Crystal  Space group  Functional  Result  lab value
triclinic Au₂₀Te₃S₇  P1  HSEsol  computed band gap Eg 2.2 eV  -
Ta2TeSe3  P3m1  rev-vdW-DF2  magnetization M 0.0 μB per atom  -
cubic NaCaBi  F4̄3m  r2SCAN+rVV10  min ω_opt(Γ) 142 cm⁻¹; maximum zone-center phonon frequency with LO-TO splitting 175 cm⁻¹  -
spinel magnesium orthogermanate  -  PBE  computed direct gap Eg^dir 3.06 eV  Mg2GeO4 (spinel, Fd-3m): optical gap = 5.1 eV (film, spectroscopic ellipsometry)
rhombohedral KNa₂Au₃Te₃  R3̄c  r2SCAN  volume per atom 30 Å³/atom  -
monoclinic Y₃BiS₆  C2/m  r2SCAN+rVV10  magnetization M 0.0 μB per atom  -
CsGaTe2  C2/c  PBE  magnetization M 0.0 μB per atom  -
orthorhombic Na₂NiO₂  Cmc2₁  PBE  volumetric mass density 3.72 g/cm³; E_compound − E_competing phases -16 meV/atom; energy of cohesion 3.82 eV/atom  -
monoclinic Si₃As₂P  P2/m  r2SCAN  volume per atom 28 Å³/atom  -
montroydite (HgO)  Pnma  rev-vdW-DF2  volume per atom 17 Å³/atom  volume = 16.07 Å³/atom (diffraction)
tetragonal Fe₃Co₂  I4/mmm  r2SCAN  volume per atom 11 Å³/atom  -
cubic Ti₄As₃  I4̄3d  r2SCAN  volume per atom 16 Å³/atom  -
rhombohedral Ra₂LaBiO₆  R3̄  r2SCANh  volume per atom 17 Å³/atom  -
Ti2Ta7Ir11  P4/mmm  PBE  ΔHf -0.6 eV/atom  -
orthorhombic sodium peroxide  Fddd  r2SCAN  magnetization M 0.0 μB per atom  -
orthorhombic lanthanum tungsten nitride  Pna2₁  r2SCAN  volumetric mass density 9.35 g/cm³; E_compound − E_competing phases 6 meV/atom; energy of cohesion 6.47 eV/atom  -